First-principles data

We ran r2SCAN on Zr2MoN3 (Cmcm) and found that its modulus of rigidity (G) is 170 GPa and its tensile modulus is 424 GPa.

We ran PBEsol on VCo3Pd2(010) (C2/m, #12) and found that its work function is 4.69 eV.

When SrCaSc2O5 (P2_1, #4) is calculated with r2SCAN, the ρ is 4.21 g/cm³, the signed distance to the hull of all other phases (positive above) is 66 meV/atom and the cohesive energy Ec is 6.39 eV per atom.

When V2TeSe3 (Pm, #6) is calculated with r2SCAN+rVV10 (remark: the magnetic order is undecided), the highest magnetic moment on any atom is 1.36 μB, the magnetization is 0.22 T, the absolute spin polarisation at the Fermi level is 55 % and the energy gain of the FM state over the most stable alternative spin configuration is 1 meV per magnetic atom.

When YbCd7Al4As4S8 (R3m, #160) is calculated with r2SCAN+rVV10, the ρ is 4.60 g/cm³, the signed distance to the hull of all other phases (positive above) is 46 meV/atom and the cohesive energy Ec is 3.48 eV per atom.

We ran r2SCAN on MnFe4N5 (Imm2, #44) and found that its total magnetic moment per atom is 0.00 μB per atom.

We ran r2SCAN on LiZr2S3 (P6_322, #182) and found that its heat of formation is -1.79 eV per atom.

We ran r2SCAN on SiI2(10-10) (R-3, #148) and found that its surface formation energy is 0.01 J/m2.

When La4RhH8 (Pm-3m) is calculated with r2SCAN, the first-stage gravimetric H2 release capacity is 0.10 %.

We ran r2SCAN on InTiN2 (R-3m) and found that its ρ is 7.05 g/cm³, its signed distance to the hull of all other phases (positive above) is 375 meV/atom, its cohesive energy Ec is 4.83 eV per atom and its electronic density of states at the Fermi level N(EF) is 0.27 per eV per atom.

We ran HSE06 on Sr2CuTaO6 (Fm-3m, #225) and found that its theoretical bandgap energy is 2.47 eV.

When Ti2V3N5 (C2/m) is calculated with r2SCAN, the theoretical bandgap energy is 0.00 eV.

We ran r2SCAN+rVV10 on Al2MoTe4 (R-3m, #166) (remark: the magnetic order is undecided) and found that its highest magnetic moment on any atom is 1.69 μB, its magnetization is 0.00 T and its energy gain of the FM state over the most stable alternative spin configuration is -1 meV per magnetic atom.

We ran HSE06 on Cu2GeSb2S6 (C2, #5) and found that its theoretical bandgap energy is 1.02 eV.

When Rb2Li5TlCo6W4O22 (P3) is calculated with r2SCAN+U, the total magnetic moment per atom is 0.00 μB per atom.

We ran r2SCAN on tetragonal Mo5Si3 (I4/mcm, #140) and found that its ρ is 8.23 g/cm³, its signed distance to the hull of all other phases (positive above) is -28 meV/atom, its cohesive energy Ec is 5.67 eV per atom and its electronic density of states at the Fermi level N(EF) is 0.50 per eV per atom. Experiment gives it a density of 8.12 g/cm³ (D8m).

We ran r2SCAN on BaInAlSi (Cm, #8) and found that its total magnetic moment per atom is 0.00 μB per atom.

We ran r2SCAN on Y3N (R-3, #148) and found that its heat of formation is -0.91 eV per atom.

We ran r2SCAN on GeNbO (P2_1, #4) and found that its heat of formation is -1.45 eV per atom.

We ran r2SCAN on Pd3Ge2O5 (Cm, #8) (remark: the magnetic order is undecided) and found that its highest magnetic moment on any atom is 0.47 μB, its magnetization is 0.08 T, its absolute spin polarisation at the Fermi level is 44 % and its energy gain of the FM state over the most stable alternative spin configuration is 0.0 meV per magnetic atom.

When TiV2O4 (P-3m1, #164) is calculated with r2SCAN, the energy of the FM state above the lowest magnetic order (collinear or noncollinear) is 148 meV per magnetic atom.

When LiCl (P6_3/mmc, #194) is calculated with diffusion Monte Carlo on cohesion (with LDA's fixed nodes), the DMC cohesive energy is 3.60 eV per atom. When LiCl (Fm-3m) is measured, the cohesive energy is 165.2 kcal/mol.

When SrLa2MoO7 (P2_1/c, #14) is calculated with HSE06, the total magnetic moment per atom is 0.00 μB per atom.

When V7Tc7Ni3Al4B14 (Amm2, #38) is calculated with r2SCAN, the mean atomic volume is 9.9 Å³/atom.

We ran r2SCAN on Mn2Cu (I4/mmm, #139) and found that its modulus of rigidity (G) is 61.5 GPa and its tensile modulus is 155 GPa.

We ran r2SCAN on Sn2Si (P2_1/c, #14) and found that its ρ is 4.84 g/cm³, its signed distance to the hull of all other phases (positive above) is 40 meV/atom, its cohesive energy Ec is 3.69 eV per atom and its electronic density of states at the Fermi level N(EF) is 0.00 per eV per atom.

When V3O5 (P2/c, #13) is calculated with r2SCAN+U, the mean atomic volume is 10.3 Å³/atom. When it is measured, the volume is 10.24 Å³/atom (diffraction).

When Mg5B4 (P-3m1, #164) is calculated with r2SCAN, the heat of formation is -0.11 eV per atom.

When Rb4Pb3Sn (I-4, #82) is calculated with r2SCAN+rVV10, the modulus of rigidity (G) is 8 GPa and the tensile modulus is 20.1 GPa.

We ran r2SCAN+U on CoPtO3 (R-3, #148) and found that its mean atomic volume is 10.8 Å³/atom.

When Co3Ga(101) (P4/mmm, #123) is calculated with r2SCAN, the work function is 4.43 eV.

We ran r2SCAN on CrIrSi2 (Pnma, #62) and found that its ρ is 8.75 g/cm³, its signed distance to the hull of all other phases (positive above) is 153 meV/atom, its cohesive energy Ec is 5.38 eV per atom and its electronic density of states at the Fermi level N(EF) is 0.25 per eV per atom.